- monoclinic Al8 As12 Ga1 In3 (Cm, #8): PET-OMAD-S (machine-learned potential) isotropic aggregate VP 4.909 km/s, transverse sound velocity vt of the polycrystalline aggregate 2.707 km/s, Debye temperature from elastic constants 310.9 K
- RbAu2AsS4 (I222), Si substituting for As, 1 in 4: r²SCAN unit cell dimension a 6.312 angstrom, b-axis lattice constant 7.790 angstrom, lattice constant c 8.657 angstrom, average distance from the dopant site to its 4 nearest neighbors 2.151 angstrom, per-atom volume change ΔV/V0 -3.514 %
- tetragonal Mg1 Sn1 Zr1 (P4/nmm, #129): r²SCAN density of states within about 0.2 eV of the Fermi energy 0.436 states/eV per atom
- orthorhombic Al1 In1 P2 (Pmm2, #25), Cu(i) (q = 0) center, 24-atom simulation cell: HSE calculated largest spacing between adjacent energy levels near the Fermi level 1.496 eV, calculated HOMO-LUMO energy gap ΔEHL 0.000 eV [observed: Al0.5In0.5P (alloy, F-43m): smallest direct gap = 2.69 eV (film, 5 K)]
- monoclinic C3 Co1 S6 Ta6 (C2/m, #12), Va(S) (q = 0) center (site 2 of 2), 32-atom simulation cell: GGA-PBEsol density of states within about 0.4 eV of the Fermi energy 0.353 states/eV per atom, spin polarisation near the Fermi level -2.38 %, M_tot per cell 1.465 μB, highest spin moment of any atom 1.259 μB
- cubic B1 Co6 Pb1 Sn1 (F-43m, #216): rSCAN calculated band-gap energy 0.0 eV
- orthorhombic Ir1 S1 Sb1(010) surface (Pca21, #29), 18.1 Å thick film: r2SCAN+rVV10 ionization potential 5.0 eV
- PdCu4Sb (F-43m), neutral Sb vacancy, 24-atom cell: HLE17 density of states within about 0.4 eV of the Fermi energy 0.336 states/eV per atom
- tetragonal Pt1 Ru1 Sc1 Sn1(100) surface (I-4m2, #119), 4.3 Å thick film: r²SCAN density of states within about 0.2 eV of the Fermi energy 0.326 states/eV per atom
- tetragonal Pt8 Sn1(001) surface (I4/mmm, #139), 5.9 Å thick film: HSE12s density of states within about 0.2 eV of the Fermi energy 0.644 states/eV per atom
- monoclinic Ge2 Mo1 O6(001) surface (C2/c, #15), 10.6 Å thick film: DFT-LDA (remark: doubtful: the run may have ended in a false, metastable or unconverged electronic or spin state) density of states within about 0.2 eV of the Fermi energy 0.567 states/eV per atom, highest spin moment of any atom 0.000 μB
- Ga2PSb (C2/m), (010) surface, 5.5 Å film: r²SCAN work function φ 4.2 eV